DFT results

Q: What does r²SCAN+rVV10 give for SrMg2N2 (P-3m1)?
A: The enthalpy of formation is -0.9 eV per atom.

Task: estimate the r2SCAN meta-GGA result for Cs3AuSn2 (I-42m).
Answer: enthalpy of formation -0.3 eV per atom

Task: estimate the r²SCAN+rVV10 result for LaMnOTe (P21/m).
Answer: enthalpy of formation -2.1 eV per atom

Task: estimate the r²SCAN+rVV10 result for beta-cesium lead iodide.
Answer: enthalpy of formation -1.2 eV per atom
When CsPbI3 (Pnma) is measured, the formation enthalpy is -538.9 kJ/mol, or -1.117 eV/atom (solution calorimetry in DMSO).

Task: estimate the r2SCAN meta-GGA result for KHgTaTe4 (I222).
Answer: enthalpy of formation -0.5 eV per atom

Task: estimate the DFT (PBE) result for La2NiZrO6 (P21/c).
Answer: enthalpy of formation -2.9 eV per atom

Task: estimate the DFT (PBEsol) result for NaNbO2 (P63/mmc).
Answer: enthalpy of formation -2.3 eV per atom

Q: What does r2SCAN meta-GGA give for GaAlAs2 (Pna21)?
A: The enthalpy of formation is -0.5 eV per atom.

Q: What does r2SCAN meta-GGA give for Fe2NiBe3 (P63/mmc)?
A: The enthalpy of formation is -0.2 eV per atom.

Q: What does r2SCAN meta-GGA give for RbPd2Sb2 (I4/mmm)?
A: The enthalpy of formation is -0.5 eV per atom.

Task: estimate the DFT (PBE) result for GaPO4 (gallium phosphate) (Pc).
Answer: enthalpy of formation -2.1 eV per atom
Measurements on GaPO4 (trigonal, P3121) find a formation enthalpy of -1413 kJ/mol.

Q: What does r2SCAN meta-GGA give for Gd2MgSiO6 (P21/c)?
A: The enthalpy of formation is -3.4 eV per atom.

Task: estimate the DFT (PBE) result for K3CrSe3 (P63/mcm).
Answer: enthalpy of formation -0.9 eV per atom

Q: What does r2SCAN meta-GGA give for Hf2WC3 (P-3m1)?
A: The enthalpy of formation is -0.7 eV per atom.

Task: estimate the r2SCAN meta-GGA result for Ti2TcSi6 (C222).
Answer: enthalpy of formation -0.5 eV per atom

Task: estimate the r²SCAN+rVV10 result for KAuO2 (potassium aurate) (Cmcm).
Answer: enthalpy of formation -0.9 eV per atom